With DFT-r2SCAN, we obtain for ordered CdS0.5Se0.25Te0.25 (space group P-4m2, no. 115) a formation energy of -0.72 eV per atom.

Calculations on HfK2Cl2I4 (space group C2/m, no. 12) with DFT-r2SCAN (remark: without LO-TO splitting) yield a highest zone-center phonon of 295 cm⁻¹.

With DFT-PBEsol, we obtain for In2SiBi2 (space group C2/m, no. 12) a density of 8.178 g/cm³, a mean distance to the nearest neighbour of 2.919 Å, a lattice constant a of 8.517 Å, a lattice constant b of 4.935 Å, a lattice constant c of 13.38 Å and a β of the conventional cell of 102.6 °.

With DFT-PBEsol, we obtain for MgHg2ZnTe3S (space group Cm) a transverse speed of sound in a polycrystal of 1.583 km/s and an elastic Debye temperature of 170.9 K.

With MACE-MPA-0 (machine-learned potential), we obtain for Nb3Ta2C2N3 (space group P-6m2, no. 187) a volume of 11.2 Å³ per atom.

Calculations on ordered Mg0.5Zn0.5Se (space group R3m, no. 160) (+3% biaxial strain in the (0001) plane) with DFT-r2SCAN yield an energy relative to the unstrained cell of 14.12 meV/atom and a mean in-plane stress, positive in tension of 3.011 GPa.

With DFT-PBEsol, we obtain for GaSc2Y2N5 (space group Immm, no. 71) a formation energy of -1.46 eV per atom.

Calculations on MgScGa6 (space group P4/mmm) with DFT-HSE06 yield a density of states within about 0.2 eV of the Fermi level of 0.407 states/eV per atom.

With PBEsol+D3, we obtain for CsRb3TeHI (space group Imm2) (+4.5% shear strain between [100] and [010]) a theoretical smallest direct gap of 2.162 eV.

With PET-OMAD-S (machine-learned potential), we obtain for MgSiO3 (space group R32, no. 155) a volume of 8.7 Å³ per atom. Experimentally, MgSiO3 (Pbca) has a volume of 10.42 Å³/atom (diffraction).

Calculations on PbO (space group Imm2, no. 44) (+1.6% biaxial strain in the (001) plane, other dimensions held) with MACE-MPA-0 (machine-learned potential) yield an energy relative to the unstrained cell of 2.078 meV/atom and a mean in-plane stress, positive in tension of 0.874 GPa.

With DFT-r2SCAN, we obtain for ThLi2Rb2O4 (space group C2/m, no. 12) (+2.25% biaxial strain in the (010) plane) a volume of 16.8 Å³ per atom.

Calculations on CSi2 (space group I41/amd) with DFT-HSE06 (remark: doubtful: it includes the strain energy of another functional's geometry) yield a formation energy of 0.21 eV per atom.

Calculations on MgBa2SeO6 (space group Fm-3m, no. 225) with r2SCAN+D4 (remark: doubtful) yield a hole mass (harmonic mean over directions) of 1.409 m_e.

With DFT-r2SCAN, we obtain for Sc2NS (space group P63/mmc, no. 194) a theoretical band gap of 0.00 eV.

With DFT-PBEsol, we obtain for ZnHg3S4 (space group P-43m) a theoretical band gap of 0.00 eV.